Computed values

Formula; Space group; System; measured; Functional; Remark; Result
Zr3Si2; -; thin film exposing the (100) face, t ≈ 11 Å, outermost Si atoms replaced with Ga; -; DFT (PBE); -; "mean nearest-neighbor separation 2.684 Å; thickness d from the bottommost to the topmost atom 9.305 Å; distance from a substituted site to the nearest host atom in the film 2.598 Å"
AlBN2; -; free-standing 2D crystal; -; PBE+D3; -; E_vac − E_VBM 5.3 eV
cubic K3TlCl4; Pm-3m; -; -; SevenNet-l3i5 (machine-learned potential); -; mean atomic volume 33 Å³/atom
rhombohedral Mg2TiGeO6; R3; neutral germanium vacancy (V_Ge), calculated in a cell of 40 atoms; -; DFT-LDA; -; "net spin magnetic moment per cell 4 μ_B; maximum local spin moment 0.456 μ_B"
rocksalt InN (001); Fm-3m; 18.6 Å thick; -; r2SCAN meta-GGA; -; specific surface energy 1.0 J m-2
Mg5Cd; P-62m; -; -; DFT (PBEsol); -; bulk modulus K 42 GPa
GeSb2Se2Te2; R-3m; (10-11) surface, 3.5 Å film; -; r2SCAN meta-GGA; doubtful; N(E) within ~0.2 eV of E_F 0.407 states/eV per atom
stishovite (SiO2); P4_2/mnm; (100) surface plane, 12.7 Å thick; bulk SiO2 (P42/mnm): optical gap 8.75 eV (single crystal, 290 K, optical absorption threshold); HSE06@PBE; -; computed electronic band gap 6.5 eV
Fe3Ga; -; thin film exposing the (110) face, slab thickness of about 8 Å; -; DFT (PBE); -; computed electronic band gap 0.0 eV
RuSeTe; Pmn21; -; -; DFT (PBE); -; "v_t (polycrystal) 2.983 km/s; elastic Debye temperature θ_D 356.9 K"
CdPbSSe; R3m; (11-20) surface, 8.2 Å film; -; vdW-DF-C09; doubtful: it includes the strain energy of another functional's geometry; specific surface energy 0.6 J m-2
orthorhombic PdNiSi2 (010); Pmn2_1; 10.7 Å thick; -; AM05; doubtful; N(E) within ~0.2 eV of E_F 0.333 states/eV per atom
orthorhombic Ca8Bi4SO; Cmmm; -; -; DFT (PBEsol); -; effective mass of electrons 0.23 m_e
trigonal CoI2; P-3m1; free-standing 2D crystal, number of layers: 4; -; DFT-LDA; -; computed electronic band gap 0.0 eV
orthorhombic TiO2 (010); Pnma; 3.7 Å thick; TiO2 (rutile, P42/mnm): electron affinity 3.9 eV (approximate); DFT (PBEsol); -; conduction band minimum below the vacuum level 4.3 eV
trigonal Si2CGe; P3m1; -; -; DFT-LDA; -; N(E) within ~0.4 eV of E_F 0.213 states/eV per atom
trigonal WSi3C4; P3m1; aluminum atom occupying a silicon lattice site (Al_Si) (site 3 of 6), 16.7% Al doping; -; r2SCAN meta-GGA; -; N(E) within ~0.4 eV of E_F 0.261 states/eV per atom
rhombohedral TaSeTe; R3m; bismuth atom occupying a selenium lattice site (Bi_Se), 25% Bi doping; -; rev-vdW-DF2; -; N(E) within ~0.4 eV of E_F 0.746 states/eV per atom
rhombohedral ordered PbTe0.25Se0.75; R3m; -; -; PET-MAD-S 1.6 (machine-learned potential); -; ΔE_f -0.6 eV per atom
cubic In; Im-3m; -; In (I4/mmm): volume 25.49 Å³/atom (diffraction); r2SCAN meta-GGA; -; mean atomic volume 27 Å³/atom
orthorhombic CsBaI3; Pnma; -; -; PET-OMat-S (machine-learned potential); -; mean atomic volume 53 Å³/atom
tetragonal TaZrCN (110); P4/mmm; 6.7 Å thick; -; DFT (PBEsol); -; specific surface energy 1.7 J m-2
L10 NiCu (110); -; 8.7 Å thick; -; DFT (PBEsol); -; specific surface energy 2.3 J m-2
rhombohedral HgIn; R-3m; neutral oxygen in an interstitial position (O_i), 32-atom cell, Hg-rich growth conditions; -; DFT-LDA; doubtful: it includes the strain energy of another functional's geometry; energy of formation -2.3 eV